Simulation summary

According to PBEsol, orthorhombic Al4AuPd2 in Cmmm, orthorhombic has a volume of 15.8 Å³/atom.
At the optB88-vdW level, orthorhombic InNi5 in Cmmm, orthorhombic shows a volume of 12.4 Å³/atom.
According to LDA, monoclinic P3S2TeY6 in C2/m, monoclinic has a volume of 21.9 Å³/atom.
At the PBEsol level, orthorhombic AlNbO4 (aluminum niobate) in Pnc2, orthorhombic shows a volume of 10.1 Å³/atom.
At the BLYP level, monoclinic Li2ScSe4Y in P2/m, monoclinic shows a volume of 23.3 Å³/atom.
According to WC, tetragonal As4CdSn2Zn in I-4, tetragonal has a volume of 26.4 Å³/atom.
At the PBEsol level, trigonal As2CaZn2 in P-3m1, trigonal shows a volume of 20.4 Å³/atom. Measurements on As2CaZn2 (P-3m1) find a volume of 21.03 Å³/atom (diffraction).
According to r2SCAN+rVV10, MgZnPb2As4 in I-4 (+2.4% uniaxial strain along [100]) has a volume of 27.7 Å³/atom.
At the HSE06 level, WZn2Ag in P4/mmm shows a volume of 15.3 Å³/atom.
At the HSE06 level, CaAg2SeTe in P3m1 shows a volume of 25.5 Å³/atom.
At the PBEsol level, tetragonal AsCa4CsP2 in P4/mmm, tetragonal shows a volume of 33.9 Å³/atom.
At the PBEsol level, rhombohedral Cd2Mg3S2Te3 in R3m, rhombohedral (+1% equibiaxial strain in (0001)) shows a volume of 29.8 Å³/atom.